Q: What does PET-OMat-S (machine-learned potential) give for Ge1 Hf3 Si2 Ta3 (space group P-62m)?
A: The G_VRH is 72.28 GPa, the E_Hill is 189.5 GPa, the second-order elastic constant C11 is 266.4 GPa, the second-order elastic constant C12 is 117.3 GPa, the second-order elastic constant C13 is 135.9 GPa and the second-order elastic constant C33 is 202.1 GPa.

Q: What does DFT-PBEsol give for Be1 Mg1 Mn2 Te4 (space group Cm)?
A: The G_VRH is 13.31 GPa, the E_Hill is 36.15 GPa, the largest local magnetic moment (spin contribution) is 4.116 μB, the Poisson's ratio ν_H in the Hill approximation is 0.358, the polycrystalline longitudinal sound velocity is 3.533 km/s and the transverse sound velocity v_t of the polycrystalline aggregate is 1.662 km/s.

Task: estimate the SevenNet-0 (machine-learned potential) result for Ba1 Cu1 Mn1 Te3 (space group P2₁/m).
Answer: G_VRH 8.71 GPa, E_Hill 23.77 GPa, Poisson's ratio ν_H in the Hill approximation 0.365, polycrystalline longitudinal sound velocity 2.624 km/s, transverse sound velocity v_t of the polycrystalline aggregate 1.211 km/s and Debye temperature Θ_D from the average sound velocity 131.1 K

Q: What does PET-OMat-S (machine-learned potential) give for Au1 Cu2 In1 (space group P4/mmm)?
A: The G_VRH is 29.63 GPa, the E_Hill is 81.47 GPa, the second-order elastic constant C11 is 148.4 GPa, the second-order elastic constant C12 is 86.46 GPa, the second-order elastic constant C13 is 99.32 GPa and the second-order elastic constant C33 is 115.7 GPa.

Q: What does SevenNet-l3i5 (machine-learned potential) give for Bi1 Nb1 O4 (space group C2/c)?
A: The G_VRH is 31.44 GPa, the E_Hill is 85.46 GPa, the Poisson's ratio ν_H in the Hill approximation is 0.359, the polycrystalline longitudinal sound velocity is 4.402 km/s, the transverse sound velocity v_t of the polycrystalline aggregate is 2.065 km/s and the Debye temperature Θ_D from the average sound velocity is 289.0 K.

Q: What does PET-OMat-S (machine-learned potential) give for Ba1 Bi2 Ni1 (space group Cmcm)?
A: The G_VRH is 14.78 GPa, the E_Hill is 39.94 GPa, the Poisson's ratio ν_H in the Hill approximation is 0.352, the polycrystalline longitudinal sound velocity is 2.737 km/s, the transverse sound velocity v_t of the polycrystalline aggregate is 1.309 km/s and the Debye temperature Θ_D from the average sound velocity is 141.7 K.

Task: estimate the DFT-PBEsol result for LiAgMoO4 (space group I-4).
Answer: G_VRH 9.88 GPa, E_Hill 27.34 GPa, second-order elastic constant C11 46.01 GPa, second-order elastic constant C12 28.84 GPa and second-order elastic constant C13 40.25 GPa

Q: What does DFT-r2SCAN give for Mg2 O5 Y2 (space group P6₃/mmc)?
A: The G_VRH is 52.35 GPa, the E_Hill is 138.2 GPa, the second-order elastic constant C11 is 217.1 GPa, the second-order elastic constant C12 is 135.3 GPa and the second-order elastic constant C13 is 64.14 GPa.

Q: What does PET-MAD-S 1.6 (machine-learned potential) give for Al1 Cd1 Li1 Te3 (space group Cm)?
A: The G_VRH is 13.94 GPa, the E_Hill is 36.32 GPa, the Poisson's ratio ν_H in the Hill approximation is 0.302, the polycrystalline longitudinal sound velocity is 3.253 km/s, the transverse sound velocity v_t of the polycrystalline aggregate is 1.732 km/s and the Debye temperature Θ_D from the average sound velocity is 182.4 K.

Task: estimate the PET-OMat-S (machine-learned potential) result for ordered In₀.₆Ga₀.₄P₀.₄As₀.₆ (space group R3m).
Answer: G_VRH 29.87 GPa, E_Hill 75.91 GPa, second-order elastic constant C11 97.99 GPa, second-order elastic constant C12 34.95 GPa, second-order elastic constant C13 29.52 GPa and second-order elastic constant C33 112.6 GPa

Task: estimate the PET-OMat-S (machine-learned potential) result for Sc5Sb4Se (space group I4/m) (on the lattice of Sc5Sb4Te).
Answer: G_VRH 33.14 GPa, E_Hill 83.39 GPa, second-order elastic constant C11 116.1 GPa, second-order elastic constant C12 32.63 GPa, second-order elastic constant C13 21.51 GPa and second-order elastic constant C33 133.7 GPa

Q: What does MACE-MPA-0 (machine-learned potential) give for ordered Hf₀.₅Ti₀.₅TaO₄ (space group P2/m)?
A: The G_VRH is 70.76 GPa, the E_Hill is 189.7 GPa, the Poisson's ratio ν_H in the Hill approximation is 0.341, the polycrystalline longitudinal sound velocity is 5.939 km/s, the transverse sound velocity v_t of the polycrystalline aggregate is 2.920 km/s and the Debye temperature Θ_D from the average sound velocity is 427.1 K.

Q: What does MACE-MPA-0 (machine-learned potential) give for Ge1 Pb3 Sn4 (space group P3m1)?
A: The G_VRH is 10.29 GPa, the E_Hill is 27.98 GPa, the second-order elastic constant C11 is 46.42 GPa, the second-order elastic constant C12 is 26.84 GPa, the second-order elastic constant C13 is 25.42 GPa and the second-order elastic constant C33 is 50.83 GPa.

Task: estimate the DFT-HSE06 result for Al2 Ba1 Fe2 O7 (space group P6₃/m) (at 4.5 GPa).
Answer: G_VRH 76.78 GPa, E_Hill 200.4 GPa, second-order elastic constant C11 269.3 GPa, second-order elastic constant C12 134.9 GPa, second-order elastic constant C13 102.8 GPa and second-order elastic constant C33 324.7 GPa

Q: What does PET-MAD-S 1.6 (machine-learned potential) give for ordered Si₀.₅Ge₀.₅ (space group Pmma)?
A: The G_VRH is 47.93 GPa, the E_Hill is 119.3 GPa, the Poisson's ratio ν_H in the Hill approximation is 0.244, the estimated Vickers hardness (empirical correlation) is 7.237 GPa, the polycrystalline longitudinal sound velocity is 6.019 km/s and the transverse sound velocity v_t of the polycrystalline aggregate is 3.502 km/s.

Task: estimate the MACE-MPA-0 (machine-learned potential) result for B1 Ga2 In1 Sb4 (space group P-4m2).
Answer: G_VRH 22.19 GPa, E_Hill 58.31 GPa, second-order elastic constant C11 81.80 GPa, second-order elastic constant C12 21.86 GPa, second-order elastic constant C13 46.13 GPa and second-order elastic constant C33 86.30 GPa

Task: estimate the PET-OMat-S (machine-learned potential) result for Nb7Ni (space group Im-3m).
Answer: G_VRH 33.15 GPa, E_Hill 93.58 GPa, second-order elastic constant C11 256.1 GPa, second-order elastic constant C12 135.7 GPa, second-order elastic constant C44 21.73 GPa and Poisson's ratio ν_H in the Hill approximation 0.411

Task: estimate the N12 result for B2 Ge1 N4 Zn1 (space group I-42m).
Answer: G_VRH 181.3 GPa, E_Hill 442.8 GPa, second-order elastic constant C11 412.4 GPa, second-order elastic constant C12 166.6 GPa and second-order elastic constant C13 180.3 GPa

Q: What does PET-OMat-S (machine-learned potential) give for V7 Zn1 (space group I4/mmm)?
A: The G_VRH is 25.55 GPa, the E_Hill is 72.78 GPa, the second-order elastic constant C11 is 202.6 GPa, the second-order elastic constant C12 is 148.9 GPa, the second-order elastic constant C13 is 134.8 GPa and the second-order elastic constant C33 is 201.0 GPa.

Q: What does MACE-MPA-0 (machine-learned potential) give for As2 La6 P3 Te1 (space group C2/m)?
A: The G_VRH is 41.81 GPa, the E_Hill is 103.4 GPa, the Poisson's ratio ν_H in the Hill approximation is 0.237, the polycrystalline longitudinal sound velocity is 4.627 km/s, the transverse sound velocity v_t of the polycrystalline aggregate is 2.716 km/s and the Debye temperature Θ_D from the average sound velocity is 290.5 K.

Task: estimate the PET-OMat-S (machine-learned potential) result for Co3 Zn1 (space group R-3m).
Answer: G_VRH 67.00 GPa, E_Hill 174.8 GPa, second-order elastic constant C11 272.6 GPa, second-order elastic constant C12 104.0 GPa, second-order elastic constant C13 78.35 GPa and second-order elastic constant C33 277.9 GPa

Q: What does GFN1-xTB (tight binding) give for In2Ga3P5 (space group Cm)?
A: The G_VRH is 35.01 GPa, the E_Hill is 90.39 GPa, the Poisson's ratio ν_H in the Hill approximation is 0.291, the estimated Vickers hardness (empirical correlation) is 5.287 GPa, the polycrystalline longitudinal sound velocity is 5.336 km/s and the transverse sound velocity v_t of the polycrystalline aggregate is 2.898 km/s.

Q: What does MACE-MPA-0 (machine-learned potential) give for Na3 O4 Sb1 (space group P-43n)?
A: The G_VRH is 17.73 GPa, the E_Hill is 47.10 GPa, the second-order elastic constant C11 is 97.28 GPa, the second-order elastic constant C12 is 20.08 GPa, the second-order elastic constant C44 is 9.89 GPa and the Poisson's ratio ν_H in the Hill approximation is 0.329.

Q: What does GFN1-xTB (tight binding) give for Al1 Ga3 N1 P3 (space group Amm2)?
A: The G_VRH is 37.28 GPa, the E_Hill is 95.19 GPa, the Poisson's ratio ν_H in the Hill approximation is 0.277, the estimated Vickers hardness (empirical correlation) is 5.629 GPa, the polycrystalline longitudinal sound velocity is 5.812 km/s and the transverse sound velocity v_t of the polycrystalline aggregate is 3.229 km/s.

Q: What does SevenNet-0 (machine-learned potential) give for Cu2 Hg1 Se1 Te3 Ti1 (space group Cm)?
A: The G_VRH is 10.76 GPa, the E_Hill is 29.88 GPa, the Poisson's ratio ν_H in the Hill approximation is 0.388, the polycrystalline longitudinal sound velocity is 3.109 km/s, the transverse sound velocity v_t of the polycrystalline aggregate is 1.328 km/s and the Debye temperature Θ_D from the average sound velocity is 146.3 K.

Task: estimate the EAM (force field) result for Ag1 Co7 (space group Fmm2).
Answer: G_VRH 55.61 GPa, E_Hill 150.5 GPa, Poisson's ratio ν_H in the Hill approximation 0.353, polycrystalline longitudinal sound velocity 5.208 km/s, transverse sound velocity v_t of the polycrystalline aggregate 2.484 km/s and Debye temperature Θ_D from the average sound velocity 363.5 K

Task: estimate the PET-OMat-S (machine-learned potential) result for ordered LaFeSi₀.₅Ge₁.₅ (space group P-1).
Answer: G_VRH 47.92 GPa, E_Hill 120.8 GPa, highest Γ-point phonon frequency of the simulation cell 330.4 cm⁻¹, relative energy vs. Pm ordering 62.54 meV/atom, Poisson's ratio ν_H in the Hill approximation 0.260 and polycrystalline longitudinal sound velocity 4.661 km/s

Task: estimate the MACE-MPA-0 (machine-learned potential) result for CaFeOS (space group Cmc21) (remark: doubtful: it relaxed to a cell whose proportions differ from the given one's by over 8%).
Answer: G_VRH 23.06 GPa, E_Hill 61.37 GPa, highest Γ-point phonon frequency of the simulation cell 437.4 cm⁻¹, Poisson's ratio ν_H in the Hill approximation 0.331, polycrystalline longitudinal sound velocity 5.271 km/s and transverse sound velocity v_t of the polycrystalline aggregate 2.651 km/s

Q: What does MACE-MPA-0 (machine-learned potential) give for Al1 Bi1 Ga2 N4 (space group Ama2)?
A: The G_VRH is 49.15 GPa, the E_Hill is 132.5 GPa, the highest Γ-point phonon frequency of the simulation cell is 580.5 cm⁻¹, the relative energy vs. I-4 ordering is 3.072 meV/atom, the Poisson's ratio ν_H in the Hill approximation is 0.348 and the polycrystalline longitudinal sound velocity is 5.604 km/s.

Task: estimate the DFT-PBEsol result for LaAuO3 (space group Ama2).
Answer: G_VRH 50.09 GPa, E_Hill 131.0 GPa, Poisson's ratio ν_H in the Hill approximation 0.308, polycrystalline longitudinal sound velocity 4.579 km/s and transverse sound velocity v_t of the polycrystalline aggregate 2.412 km/s

Q: What does DFT-PBEsol give for PbSnSeTe (space group P2/m)?
A: The G_VRH is 28.51 GPa, the E_Hill is 71.62 GPa, the Poisson's ratio ν_H in the Hill approximation is 0.256, the polycrystalline longitudinal sound velocity is 3.433 km/s, the transverse sound velocity v_t of the polycrystalline aggregate is 1.966 km/s and the Debye temperature Θ_D from the average sound velocity is 209.4 K.
Experiment gives PbSnSeTe (alloy, Fm-3m) a Debye temperature of 180 K (from elastic constants, from measured sound speeds).

Task: estimate the PET-OMat-S (machine-learned potential) result for Ca1 Fe1 Ge2 Rh1 (space group I-4m2).
Answer: G_VRH 52.36 GPa, E_Hill 134.6 GPa, second-order elastic constant C11 182.0 GPa, second-order elastic constant C12 68.04 GPa, second-order elastic constant C13 73.93 GPa and second-order elastic constant C33 148.5 GPa